CsNaS (P42/mmc) by HSE06 => computed band gap 2.01 eV
TaNb6Pd (Pm-3) by BLYP => volume 18.7 Å³ per atom
trigonal Pb2CdI6 (P-31m), at 6 GPa by HSE06+D3 => computed smallest direct gap 2.837 eV
ZrNiCuAl (F-43m) by HSE06 (remark: without LO-TO splitting) => top optical phonon 274 cm⁻¹
CrB-type VB (Cmcm), -1.2% biaxial strain in the (100) plane by r2SCAN => lowest optical phonon at the zone centre (negative if imaginary) 292.1 cm⁻¹
CaPdAl6 (P4/mmm), -0.8% biaxial strain in the (001) plane by SG4 => volume 18.9 Å³ per atom
triclinic AlInGa4P4Sb2 (P1) by PBEsol (remark: doubtful: it relaxed to a cell whose proportions differ from the given one's by over 8%) => energy of formation -0.27 eV per atom
hexagonal YHfB4 (P6/mmm), 2 + 2 superlattice by SCAN => energy of formation -0.83 eV per atom
tetragonal HgSe (mercury selenide) (P42/mnm) by r2SCAN => computed band gap 0.00 eV [observed: HgSe (F-43m): band gap 0.0 eV (zero-gap material)]
Ti5W (P-1) by r2SCAN => energy of formation 0.03 eV per atom
cubic Fe2NiGa (F-43m) by HSEsol (remark: without LO-TO splitting) => top optical phonon 266 cm⁻¹
In5NP2As2 (R3m), -2.4% biaxial strain in the (0001) plane by PBEsol (remark: without LO-TO splitting) => top optical phonon 502 cm⁻¹
monoclinic Rb4H4TeS3 (Cm) by PBEsol => mean electron mass 0.38 electron masses
tetragonal CsRbTeF4Br2 (I-4m2) by TASK (remark: doubtful) => mean electron mass 0.88 electron masses
rhombohedral KCO3 (potassium peroxydicarbonate) (R-3c) by r2SCAN => lowest optical phonon at the zone centre (negative if imaginary) 42.68 cm⁻¹
chalcopyrite cadmium germanium phosphide, -3% biaxial strain in the (110) plane by LDA => volume 21.0 Å³ per atom [observed: unstrained CdGeP2 (I-42d): volume 22.15 Å³/atom (diffraction)]
delta-tungsten mononitride, +5.4% shear strain between [1-100] and [11-20] by optB86b-vdW => density of states within about 0.2 eV of the Fermi level 0.532 states/eV per atom, mean Fermi velocity 6.836 10⁵ m/s, energy relative to the unstrained cell 22.51 meV/atom, shear stress 12.66 GPa
hexagonal ZrVAs2 (P63mc), on the lattice of ZrTiAs2 by PBEsol => net moment 0.28 μB per atom
trigonal ordered TiSi0.5Ge1.5 (P3m1) by PET-MAD-S 1.6 (machine-learned potential) (remark: doubtful: it relaxed to a cell whose proportions differ from the given one's by over 8%) => volume 23.2 Å³ per atom
NiCu3Ag2 (P-3m1), +2% uniaxial strain along [0001], other dimensions held by LDA => computed band gap 0.00 eV
Al4As3Bi (P-43m), on the lattice of Ga4As3Bi by MACE-MPA-0 (machine-learned potential) => lowest optical phonon at the zone centre (negative if imaginary) 74.56 cm⁻¹
orthorhombic LaNi2PC (Cmcm) by r2SCAN => lowest optical phonon at the zone centre (negative if imaginary) 105.7 cm⁻¹
rhombohedral BSiAsN4 (R3) by HSE06 => density 3.147 g/cm³, mean distance to the nearest neighbour 1.523 Å, lattice constant a 4.688 Å, lattice constant c 14.13 Å, mean distance from the As site to its 4 nearest neighbours 1.765 Å
Na3MnH6 (R-3) by B3PW91 => volume 10.9 Å³ per atom